Computed values

Calculations on KTlLi₃I₅ (Cm, monoclinic) with PBEsol yield a static dielectric constant of 11.

With r²SCAN, we obtain for Ca₄H₆BrCl (C2/m, monoclinic) a static dielectric constant of 13.

With PBEsol, we obtain for Mg₂In₃GaO₈ (R3̄m, rhombohedral) ((112̄0) plane strained biaxially by -2.4%) a static dielectric constant of 10.

With PBEsol, we obtain for Ag2Al2TeSe3 (C2) (remark: doubtful) a static dielectric constant of 10.

Experimentally, unstrained Sr2AlNbO6 (Fm-3m) has a static permittivity of 18.7 (polycrystal, 90 K, capacitance bridge). With r²SCAN, we obtain for Sr₂AlNbO₆ (Fm3̄m, cubic) ((110) plane strained biaxially by +0.5%) a static dielectric constant of 27.

Calculations on BaScAgS₂Se (Cmcm, orthorhombic) (at 3 GPa) with PBEsol (remark: doubtful) yield a static dielectric constant of 23.

Calculations on CsKAg2O4 (C2) with r2SCAN+D3(BJ) yield a static dielectric constant of 7.

With PBEsol, we obtain for Cs₂RbAlF₆ (R3̄, rhombohedral) (lattice parameters set to Cs₂RbRhF₆ values) a static dielectric constant of 12.

Measurements on unstrained AlAs (F-43m) find a static permittivity of 10.06 (300 K). Calculations on B3 AlAs ((111) plane strained biaxially by -1%) with r²SCAN yield a static dielectric constant of 10.

Calculations on FrPb₂F₅ (I4/mmm, tetragonal) with PBEsol (remark: doubtful: two programs disagree under PBEsol) yield a static dielectric constant of 19.

With r²SCAN, we obtain for Ba₂AlNbO₆ (Fm3̄m, cubic) (+2.4% [111] uniaxial strain) a static dielectric constant of 33.

Calculations on NaAlSeS (C2, monoclinic) with PBEsol yield a static dielectric constant of 10.

With r²SCAN, we obtain for BaY₂S₂Se₂ (Cccm, orthorhombic) (lattice parameters set to BaIn₂S₂Se₂ values) a static dielectric constant of 10.

With r²SCAN, we obtain for InAl₄GaN₆ (Cm, monoclinic) a static dielectric constant of 9.

With PBEsol, we obtain for BaScAgSe₃ (Cmcm, orthorhombic) (remark: doubtful) a static dielectric constant of 25.

Calculations on RbScC₂O₆ (R3̄, rhombohedral) with r²SCAN yield a static dielectric constant of 8.

With r²SCAN, we obtain for Mg₂Zn₃Te₅ (I4̄m2, tetragonal) (under uniaxial strain of +1.5% in the [110] direction, other dimensions fixed) a static dielectric constant of 9.

Calculations on B3N2P (C222) with PBEsol (remark: doubtful) yield a static dielectric constant of 9.

Calculations on SrSiF₆ (R3̄, rhombohedral) with PBEsol (remark: doubtful: it relaxed to a cell whose proportions differ from the given one's by over 8%) yield a static dielectric constant of 5.

Calculations on BeAg2SiS4 (I-42m) with PBEsol yield a static dielectric constant of 9.

Calculations on TiGeSi₂O₈ (Immm, orthorhombic) ((001) plane strained biaxially by +1.6%) with r²SCAN yield a static dielectric constant of 23.

With r2SCAN+D4, we obtain for LiSr₂AuO₄ (P4/mmm, tetragonal) a static dielectric constant of 13.

With PBEsol, we obtain for Rb₂TiBr₄Cl₂ (I4/mmm, tetragonal) a static dielectric constant of 10.

With PBEsol, we obtain for SrAg₆F₈ (R3̄, rhombohedral) (+1.5% [11̄00] uniaxial strain) (remark: doubtful) a static dielectric constant of 12.

Calculations on MgZnCd2Te4 (Pm) with LDA+U (remark: doubtful) yield a static dielectric constant of 10.

With PBEsol, we obtain for CaPdH₄ (Immm, orthorhombic) a static dielectric constant of 15.

With PBEsol, we obtain for BSiPN₄ (R3, rhombohedral) ((101̄0) plane strained biaxially by +1.5%) a static dielectric constant of 7.

Calculations on Cs₂Rb₂OBr₂ (I4/mmm, tetragonal) with PBEsol (remark: doubtful) yield a static dielectric constant of 9.

Experiment gives unstrained PbTiO3 (tetragonal perovskite, P4mm) a static permittivity of 200 (298 K). With r²SCAN, we obtain for tetragonal PbTiO₃ (strained +0.75% in shear between [001] and [100]) (remark: doubtful: two programs disagree under PBEsol) a static dielectric constant of 40.

Calculations on Be₃Zn₃S₅Se (P3m1, trigonal) ((0001) plane strained biaxially by -2%) with PBEsol yield a static dielectric constant of 8.

With PBEsol, we obtain for TlTeS (P1) (remark: doubtful) a static dielectric constant of 61.

With PBEsol, we obtain for MgSiPAs (I2₁2₁2₁, orthorhombic) (remark: doubtful) a static dielectric constant of 12.